DFT results

[DFT-PBEsol] orthorhombic La4NiO8 (Cmmm): formation enthalpy = -2.84 eV per atom
[BLYP] monoclinic Mg2Cu2Si3 (C2/m): electronic DOS in a window of about ±0.2 eV centered on the Fermi energy = 0.281 states/eV per atom
[DFT-PBEsol] NiGeO3 (R32), R32 order with 88% unlike pairs (remark: not the ground state): GH = 103.5 GPa, Young's modulus (Voigt–Reuss–Hill average) = 268.4 GPa, highest Γ-point phonon frequency of the simulation cell = 664.5 1/cm, largest atomic spin magnetic moment = 1.557 μB, energy measured from that of the R-3 ordering with an unlike-pair fraction of 25% = 39.22 meV per atom, Poisson's ratio (Hill) = 0.296
[DFT (LDA)] triclinic C22H12S4 (P-1) (remark: doubtful: the cell isn't fully relaxed): mean atomic volume = 10.0 Å^3/atom; vs observed: volume = 10.92 Å³/atom (93 K, diffraction)